DFT results

| Crystal | Symmetry | Method | Result | experiment |
|---|---|---|---|---|
| Ga2HgSeS3 | P1 | r2SCAN | hole mass (at 19° from [10−1]) 0.47 m_e; hole mass (at 4° from b) 1.3 m_e; hole mass (at 19° from the normal to the bc plane) 3.7 m_e | - |
| ScPO4 | P63mc | r2SCAN | electron mass (in the ab plane) 5.5 m_e; electron mass (along c) 2.9 m_e | - |
| Bi2CuScSe5 | Cmc21 | r²SCAN+rVV10 | field gradient Vzz (Cu) 1.01 ×10²¹ V/m²; field gradient's asymmetry (Cu) 0.91; quadrupole coupling size (Cu) 5.36 MHz; highest NQR line (Cu) 3.03 MHz; field gradient Vzz (Sc) 0.79 ×10²¹ V/m²; field gradient's asymmetry (Sc) 0.49 | - |
| thallium yttrium neptunium sulfide (Tl4YNp3S8) | R-3m | r²SCAN+rVV10 | electrons per atom (filled shells, Tl 6s) 1.9; band centre from the valence band top (filled shells, Tl 6s) -5.37 eV; electrons per atom (filled shells, Tl 6p) 0.9; electrons per atom (filled shells, Y 4d) 1.7; electrons per atom (filled shells, Np 6d) 2.0; electrons per atom (filled shells, Np 5f) 4.2 | - |
| Ca2Ir2Cu | Immm | r2SCAN | nearest neighbours (Ir–Ir) 2.45 Å; nearest neighbours (Ir–Cu) 2.57 Å; nearest neighbours (Ca–Ir) 3.04 Å | - |
| orthorhombic Sr2Si | Pnma | r2SCAN | energy of formation -0.46 eV per atom | formation enthalpy = -119.1 kJ/mol (powder, 298 K, Knudsen effusion mass spectrometry and weight loss) |
| potassium americium oxide (K6AmO6) | R-3 | r2SCAN | electrons per atom (filled shells, K 3p) 5.9; band centre from the valence band top (filled shells, K 3p) -13.36 eV; electrons per atom (filled shells, Am 6d) 1.6; band centre from the valence band top (filled shells, Am 6d) -2.79 eV; electrons per atom (filled shells, Am 5f) 5.7; band centre from the valence band top (filled shells, Am 5f) -1.71 eV | - |
| Mg6RhIr2 intermetallic | P-3m1 | r2SCAN | reflectance (450 nm) 46 %; reflectance (550 nm) 61 %; reflectance (633 nm) 59 %; reflectance (650 nm) 60 % | - |